(100) MoTa4 surface (space group I4/m), film 18.2 angstroms in thickness | BLYP | density of states within about 0.2 eV of the Fermi level 1.024 states/eV per atom
rhombohedral KNbO3 (space group R3m), Mn substituting for Nb, 1 in 7 | PBEsol | lattice constant a 5.596 Å | lattice constant c 6.852 Å | mean distance from the doped site to its 6 nearest neighbours 1.914 Å | change in volume per atom -3.439 %
Ge8S3Se5 (space group P1), neutral Ge vacancy (site 6 of 6), 32-atom cell | r2SCAN | net spin moment of the cell 0.000 μB | largest spin moment on one atom 0.000 μB
indium pyrosilicate (space group C2/m), Pt-on-In substitution, 1/6 substitution | PBEsol | substitution energy 4.99 eV
Br2ITi (space group Ama2) | HSE06+D3(BJ) | largest spin moment on one atom 0.215 μB
AlAsGa2N2 (space group Imm2), Mg-on-Al substitution, 1/5 substitution | r²SCAN+D4 | density of states within about 0.4 eV of the Fermi level 0.096 states/eV per atom
Nb5V (space group C2/m), (110) surface, 9.2 Å film | LDA | work function 3.38 eV
strontium yttrate (space group Fd-3m) | MACE-MPA-0 (machine-learned potential) | volume 17.1 Å³/atom; vs expt.: SrY2O4 (Pnma): volume 14.58 Å³/atom (diffraction)
(110) Pb3Se4Sn surface (space group P4/mmm), film 15.1 angstroms in thickness | MACE-MPA-0 (machine-learned potential) | surface energy 0.17 J/m2
NaCoNi2O6 (space group C2/m), neutral O vacancy (site 2 of 2), 30-atom cell | HSE06 | mean outward shift of the defect site's first shell of neighbours -0.001 Å | largest shift of a host atom 0.271 Å
HfSiTi (space group P31m) | HSE06 | density of states within about 0.4 eV of the Fermi level 0.403 states/eV per atom
Hf3S8Sn (space group P2/m) | r²SCAN+D3(BJ) | mean electron effective mass 0.44 m_e